Computed values

Task: estimate the OFR2 result for Zn₂Si (Fm-3m, No. 225).
Answer: density of states within about 0.2 eV of the Fermi energy 0.206 states/eV per atom and mean carrier speed at the Fermi energy 10.03 10⁵ m/s

Q: What does HSE06 give for Sc₂ZnC (P6₃/mmc, No. 194)?
A: The density of states within about 0.2 eV of the Fermi energy is 0.582 states/eV per atom.

Q: What does r2SCAN give for AlCu (Cmcm)?
A: The density of states within about 0.2 eV of the Fermi energy is 0.268 states/eV per atom, the mean carrier speed at the Fermi energy is 9.998 10⁵ m/s, the Drude plasma energy ħω_p averaged over directions is 8.300 eV and the directionally averaged resistivity–mean free path product is 8.695 10⁻¹⁶ Ω m².

Task: estimate the PBEsol result for Au4Zn2Al (I4/mmm).
Answer: density of states within about 0.2 eV of the Fermi energy 0.291 states/eV per atom

Task: estimate the r2SCAN result for Ga₄Sb₃As (P3m1, No. 156).
Answer: density of states within about 0.2 eV of the Fermi energy 0.026 states/eV per atom

Q: What does LDA give for TiNbVBi (I4/mmm) (+1% biaxial strain in the (100) plane, other dimensions held)?
A: The density of states within about 0.2 eV of the Fermi energy is 0.820 states/eV per atom.

Q: What does LDA give for Ta₄GaC₂As (P-6m2, No. 187)?
A: The density of states within about 0.2 eV of the Fermi energy is 0.303 states/eV per atom.

Task: estimate the PBEsol result for C54 TiSi2 (Fddd) (+1.6% biaxial strain in the (100) plane, other dimensions held).
Answer: density of states within about 0.2 eV of the Fermi energy 0.381 states/eV per atom, Drude plasma energy ħω_p averaged over directions 5.044 eV, directionally averaged resistivity–mean free path product 12.30 10⁻¹⁶ Ω m², ΔE vs. the undeformed cell 8.686 meV/atom and direction-averaged in-plane stress σ_ip (positive for tension) 6.018 GPa
When unstrained TiSi2 (Fddd) is measured, the plasma energy is 4.2 eV (Drude fit to optical constants).

Task: estimate the PBEsol result for Heusler ZrPd₂Al (+1% (001) biaxial strain).
Answer: density of states within about 0.2 eV of the Fermi energy 0.682 states/eV per atom, mean carrier speed at the Fermi energy 3.917 10⁵ m/s, ΔE vs. the undeformed cell 0.838 meV/atom and direction-averaged in-plane stress σ_ip (positive for tension) 0.986 GPa

Task: estimate the r2SCAN+D4 result for In4BiSb3 (I4mm) (at 1.5 GPa).
Answer: density of states within about 0.2 eV of the Fermi energy 0.274 states/eV per atom

Q: What does WC give for PdCuS₂ (Pmna, No. 53) (in the unit cell of PtCuS₂)?
A: The density of states within about 0.2 eV of the Fermi energy is 0.289 states/eV per atom.

Q: What does HSE12 give for CaZnSn (F-43m, No. 216)?
A: The density of states within about 0.2 eV of the Fermi energy is 0.072 states/eV per atom, the isotropic shear modulus μ (Hill approximation) is 33.85 GPa, the polycrystalline Young's modulus (Hill) is 82.25 GPa, the C11 is 97.51 GPa, the C12 is 23.40 GPa and the C44 is 31.86 GPa.

Task: estimate the LDA result for TiPt₆Pd (P4/mmm, No. 123).
Answer: density of states within about 0.2 eV of the Fermi energy 0.943 states/eV per atom

Task: estimate the rSCAN result for SrFeCoSi₂ (I-4m2, No. 119) (+0.75% (001) biaxial strain).
Answer: density of states within about 0.2 eV of the Fermi energy 0.552 states/eV per atom

Q: What does HSE03 give for Zr₂CS MAX phase (P6₃/mmc, No. 194) (under biaxial strain of +3% in the (10-10) plane, other dimensions fixed)?
A: The density of states within about 0.2 eV of the Fermi energy is 0.201 states/eV per atom.

Q: What does r2SCAN+rVV10 give for TlCoF₆ (R-3, No. 148) (remark: doubtful: the run may have ended in a false, metastable or unconverged electronic or spin state)?
A: The density of states within about 0.2 eV of the Fermi energy is 0.581 states/eV per atom and the spin polarization near the Fermi level is -100 %.

Q: What does LAK give for Hf₂CO (P4/nmm, No. 129) (in the unit cell of Hf₂CN)?
A: The density of states within about 0.2 eV of the Fermi energy is 0.348 states/eV per atom.

Task: estimate the r2SCAN result for SrPtZn₂ (R3m, No. 160).
Answer: density of states within about 0.2 eV of the Fermi energy 0.455 states/eV per atom, mean carrier speed at the Fermi energy 6.297 10⁵ m/s, Drude plasma energy ħω_p averaged over directions 5.329 eV, ħω_p,ab 6.113 eV, directionally averaged resistivity–mean free path product 13.85 10⁻¹⁶ Ω m² and in-plane ρλ product 11.20 10⁻¹⁶ Ω m²

Task: estimate the HSEsol result for CdPt5P (P4/mmm) (on the lattice of MgPt5P).
Answer: density of states within about 0.2 eV of the Fermi energy 0.313 states/eV per atom

Q: What does PBEsol give for TiRhAu (C2/c) (on the lattice of TiRhCu)?
A: The density of states within about 0.2 eV of the Fermi energy is 0.474 states/eV per atom.

Q: What does PBEsol give for NbTa2 (Fd-3m)?
A: The density of states within about 0.2 eV of the Fermi energy is 1.219 states/eV per atom, the isotropic shear modulus μ (Hill approximation) is 54.15 GPa, the polycrystalline Young's modulus (Hill) is 148.8 GPa, the C11 is 268.0 GPa, the C12 is 159.9 GPa and the C44 is 54.23 GPa.

Task: estimate the PBEsol result for V5Ni (P2/m) (+1.5% biaxial strain in the (001) plane, other dimensions held) (remark: doubtful: it relaxed to a cell whose proportions differ from the given one's by over 8%).
Answer: density of states within about 0.2 eV of the Fermi energy 1.265 states/eV per atom, ΔE vs. the undeformed cell 7.813 meV/atom and direction-averaged in-plane stress σ_ip (positive for tension) 6.324 GPa

Task: estimate the HSE06 result for HfZrMoZn (P4mm, No. 99).
Answer: density of states within about 0.2 eV of the Fermi energy 0.724 states/eV per atom and mean carrier speed at the Fermi energy 4.451 10⁵ m/s

Q: What does r2SCAN give for In₄NAs₃ (P3m1, No. 156) (P = 6 GPa)?
A: The density of states within about 0.2 eV of the Fermi energy is 0.069 states/eV per atom.